DFT results

## monoclinic fergusonite LuNbO4
Boltzmann equation in the hybrid HSE06 results
fractional contribution of the wave-like channel to κph at room temperature (BTE, HSE06 force constants): 9.28 %
lattice thermal conductivity anisotropy ratio κ_max/κ_min at room temperature (BTE, HSE06): 1.37
lowest principal lattice thermal conductivity (LTC) at room temperature from an HSE06 phonon BTE calculation: 3.65 W m⁻¹ K⁻¹
HSE06 average phonon linewidth-to-frequency ratio at room temperature: 2.6 %
average lattice thermal conductivity at room temperature (HSE06): 4.53 W m⁻¹ K⁻¹

## Li4NCl [R-3m]
HSE06 results
cell volume per atom: 12 Å³ per atom

## K2CuTaSe4 [Fddd]
r²SCAN+rVV10 results
cell volume per atom: 28 Å³ per atom
experiment: volume 28.92 Å³/atom (293 K, diffraction)

## CaBi2Se4 [R-3m]
Boltzmann equation in r²SCAN+rVV10 results
coherence fraction κC/(κP + κC) at room temperature from r2SCAN BTE calculations: 6.01 %
ratio of κL in the most conductive direction to that in the least conductive at room temperature (Boltzmann transport, r²SCAN): 3.43
lowest directional κL at room temperature (r2SCAN, phonon BTE): 0.92 W m⁻¹ K⁻¹
⟨Γ/ω⟩ (phonon BTE, r2SCAN, 300 K): 2.33 %
directionally averaged lattice thermal conductivity κL at room temperature from the r2SCAN phonon BTE: 2.40 W m⁻¹ K⁻¹

## garnet-type Sr3Sc2Ge3O12
MPB, on r²SCAN with the gap of HSE06 results
shortest wavelength with anomalous dispersion in a waveguide: 604 nm

## MgAlSiN3 [Cc], temperature: 300
Boltzmann equation in PET-MAD, on a structure that the potential relaxed and DFT didn't results
coherence (tunnelling) conductivity normalised to total κL at room temperature (BTE, MLIP force constants): 0.31 %
4-phonon scattering normalised by total scattering for heat-transporting modes at room temperature (phonon Boltzmann equation, MLFF): 2.0 %
MFP below which phonons contribute 50% of κ_lat at room temperature (ML potential, BTE): 163.7 nm
a-axis lattice thermal conductivity at room temperature (BTE, machine-learned potential): 75.83 W m⁻¹ K⁻¹
MLIP-based phonon thermal conductivity in the b direction at room temperature from Boltzmann transport theory: 62.66 W m⁻¹ K⁻¹
lattice thermal conductivity along [001] at room temperature obtained by solving the BTE with MLIP force constants: 74.34 W m⁻¹ K⁻¹

## ScAlO3 [P63cm]
r²SCANh results
theoretical energy band gap: 6.2 eV

## Nd3AgGeSe7 [P63]
r2SCAN results
remark: 4f moments left out
magnetic moment: 0.0 μB/atom

## MnFe8 [I4/mmm], (101) surface
r2SCAN results
surface energy γ: 2.4 J m⁻²

## Ba3Sn2 [P4/mbm]
r2SCAN results
bulk modulus: 24 GPa

## TaNi2(001) [I4/mmm], NM calculation
r2SCAN results
surface energy γ: 2.7 J m⁻²

## MgZnS2 [P-4m2]
r2SCAN results
LTC in the direction of easiest heat flow at room temperature from the phonon Boltzmann equation at the r2SCAN level: 18.96 W m⁻¹ K⁻¹
κL(isotopically pure)/κL(natural) − 1 (r2SCAN, 300 K): 5.3 %